With GGA-PBEsol, we obtain for NaLiH2 (space group P4/mmm) a theoretical band gap of 3.50 eV.
With PBE+D3(BJ), we obtain for B2 AgMg (space group Pm3̄m, No. 221) ((001) plane strained biaxially by +3%) (remark: doubtful: the k-mesh, or the interpolation on it, may be too coarse) a direction-averaged in-plane stress σ_ip (positive for tension) of 2.881 GPa.
Calculations on wurtzite ZnO (space group P63mc) (at 5 GPa) with GGA-PBEsol yield a cell parameter a of 3.204 Å, a c-axis length of 5.169 Å, a crystal density of 5.883 g/cm^3, an average nearest-neighbor distance ⟨d_NN⟩ of 1.952 Å, a shortest O nearest-neighbour distance of 1.952 Å and a maximum first-shell bond length around oxygen of 1.959 Å. Measurements on ZnO (P63mc) at ambient pressure find a density of 5.61 g/cm³ (theoretical density). Measurements on ZnO (wurtzite, P63mc) at ambient pressure find a = 3.25, c = 5.213 Å (298 K).
Calculations on wurtzite ZnS (space group P63mc) with AM05 yield a cell volume per atom of 19.4 Å^3/atom. As measured, it has a volume of 19.81 Å³/atom (diffraction).
With GGA-PBEsol, we obtain for Ti₂CGe MAX phase a phonon resistivity ρ_ph perpendicular to c at room temperature of 14.96 uOhm cm, a c-axis ρ_e-ph at room temperature of 19.01 uOhm cm, an e-ph coupling constant of 0.324 and a mean free path of electrons at room temperature of 8.739 nm. Experiment gives it a resistivity of 30 μΩ cm (211 MAX phase, 300 K).
Calculations on trigonal AlBaGeH (space group P3m1, No. 156) (pressurized to 8 GPa) with PET-MAD-S 1.6 (machine-learned potential) yield a cell volume per atom of 18.8 Å^3/atom. Experimentally, AlBaGeH (P3m1) at ambient pressure has a volume of 21.32 Å³/atom (300 K, diffraction).
With PET-OMat-S (machine-learned potential), we obtain for tetragonal NbWRhAl intermetallic (space group P4mm, No. 99) (remark: without LO-TO splitting) a highest-frequency Γ mode without LO–TO splitting of 320 cm^-1.
Calculations on half-Heusler PdLuSb with GGA-PBEsol yield a cell volume per atom of 22.2 Å^3/atom.
With GGA-PBEsol, we obtain for tetragonal NiAgIr₂ intermetallic (space group P4/mmm, No. 123) (using the NiAgCu₂ cell parameters) an electronic DOS in a window of about ±0.2 eV centered on the Fermi energy of 1.208 states/eV per atom, a largest single-site spin moment (m_max) of 0.000 Bohr magnetons, a direction-averaged Drude plasma frequency of 7.315 eV, an ab-plane unscreened plasma frequency of 7.543 eV, a Drude ħω_p (c-axis component) of 6.836 eV and an orientation-averaged ρλ product of 4.715 10⁻¹⁶ Ω m².
Calculations on L12 ScAl3 (space group Pm-3m) with WC yield an electronic DOS in a window of about ±0.2 eV centered on the Fermi energy of 0.323 states/eV per atom.
Calculations on RuCu2Al (space group F-43m) with r²SCAN (remark: doubtful: it includes the strain energy of another functional's geometry) yield a formation energy per atom of -0.18 eV/atom.
Calculations on CuRu3 (space group P4/mmm) with GGA-PBEsol yield a cell volume per atom of 13.0 Å^3/atom.
Calculations on Ga2AlAs3 (space group I-4m2) (+0.75% uniaxial strain along [100]) with r²SCAN yield a theoretical minimum direct band gap of 1.308 eV.
Calculations on wurtzite indium(III) nitride (space group P6₃mc, No. 186) ((0001) plane strained biaxially by +4.5%) with HSEsol (remark: doubtful: the step to a band edge, which was taken from another method's bands, may not hold here) yield a theoretical band gap of 0.31 eV. As measured, unstrained InN (P63mc) has a band gap of 0.7 eV (photoluminescence).
Calculations on tetragonal Ti₂RuCu intermetallic (space group P4mm, No. 99) with PET-OMAD-S (machine-learned potential) yield a single-crystal elastic constant C44 of 86.09 GPa, a VRH Poisson's ratio of 0.306, a longitudinal acoustic velocity (polycrystalline average) of 5.720 km/s, an aggregate shear-wave velocity V_S of 3.024 km/s and a Debye temperature from elastic wave velocities of 417.1 K.
With r²SCAN, we obtain for B2 MgLa (space group Pm-3m) a cell volume per atom of 31.6 Å^3/atom. When it is measured, the volume is 31.29 Å³/atom (diffraction).
With GW (G0W0 from PBE), we obtain for zinc-blende AlP (space group F-43m) (+2.4% uniaxial strain along [001]) a theoretical band gap of 2.26 eV. In experiments on unstrained AlP (F-43m), the band gap is 2.5 eV (300 K).
Calculations on D022 titanium trialuminide (space group I4/mmm, No. 139) (-1% uniaxial deformation along [110]) with GGA-PBE yield a theoretical band gap of 0.00 eV. Experiment gives unstrained TiAl3 (phase not stated) a band gap of 0 eV (metallic, no gap).
Calculations on cubic GaB₃P₄ (space group P4̄3m, No. 215) with GGA-PBEsol yield a cell volume per atom of 13.5 Å^3/atom.
With GGA-PBEsol, we obtain for half-Heusler ScNiSb (space group F-43m) (-2.4% uniaxial strain along [001]) (remark: doubtful: the gap is so narrow that the bands may be crossed or inverted) a theoretical band gap of 0.13 eV. In the lab, unstrained ScNiSb (F-43m) shows a band gap of 0.38 eV (Arrhenius fit of resistivity).
With PET-OMAD-S (machine-learned potential), we obtain for zircon-type YAsO4 (space group I41/amd) a VRH shear modulus G of 56.67 GPa, a Young's modulus (Voigt–Reuss–Hill average) of 148.8 GPa, a single-crystal elastic constant C11 of 232.2 GPa, a single-crystal elastic constant C12 of 44.14 GPa, a single-crystal elastic constant C13 of 90.84 GPa and a single-crystal elastic constant C33 of 307.7 GPa.
Calculations on famatinite (Cu₃SbS₄) with GGA-PBEsol yield an electronic DOS in a window of about ±0.2 eV centered on the Fermi energy of 0.264 states/eV per atom.
Calculations on SrMg2Bi2 (space group P-3m1) with PBE0@PBE yield a theoretical minimum direct band gap of 1.741 eV.
Calculations on tetragonal GaAu intermetallic (space group P4/nmm, No. 129) with MACE-MPA-0 (machine-learned potential) yield a cell volume per atom of 18.2 Å^3/atom. Experiment gives GaAu (Pnma) a volume of 17.14 Å³/atom (diffraction).
With LDA, we obtain for delta-titanium dihydride (biaxially strained by -4.5% in the (001) plane, cell otherwise fixed) an electronic DOS in a window of about ±0.2 eV centered on the Fermi energy of 0.442 states/eV per atom, a Fermi velocity averaged over the Fermi surface of 2.178 10⁵ m/s, a direction-averaged Drude plasma frequency of 3.285 eV, an ab-plane unscreened plasma frequency of 3.351 eV, a Drude ħω_p (c-axis component) of 3.150 eV and an orientation-averaged ρλ product of 11.78 10⁻¹⁶ Ω m².
Calculations on rhombohedral GeSiC₂ (space group R3m, No. 160) ((0001) plane strained biaxially by +2.4%) with GGA-PBE yield a theoretical band gap of 0.63 eV.
Calculations on Al (space group Fm-3m) with PBEsol+SOC yield an electronic DOS in a window of about ±0.2 eV centered on the Fermi energy of 0.385 states/eV per atom and a Fermi velocity averaged over the Fermi surface of 15.02 10⁵ m/s.
With PET-OMAD-S (machine-learned potential), we obtain for Pb (space group I41/amd) a cell volume per atom of 31.4 Å^3/atom. Measurements on Pb (Fm-3m) find a volume of 30.32 Å³/atom (diffraction).
Calculations on MgAgSb (space group F-43m) with revTPSS yield a cell volume per atom of 22.8 Å^3/atom. Experimentally, MgAgSb (I-4c2) has a volume of 22.27 Å³/atom (diffraction).
With MACE-MPA-0 (machine-learned potential), we obtain for tetragonal GaBAs₂ (space group P4̄m2, No. 115) ((001) plane strained biaxially by +2.4%) a cell volume per atom of 19.0 Å^3/atom.
With GFN1-xTB (tight binding), we obtain for 3C-SiC (space group F-43m) (-2.4% biaxial strain in the (001) plane) a cell volume per atom of 11.0 Å^3/atom. Experimentally, unstrained SiC (F-43m) has a volume of 10.35 Å³/atom (diffraction).
Calculations on rutile MgF2 (space group P42/mnm) with PBE+D3(BJ) yield a directionally averaged hole effective mass (harmonic mean) of 2.821 m0.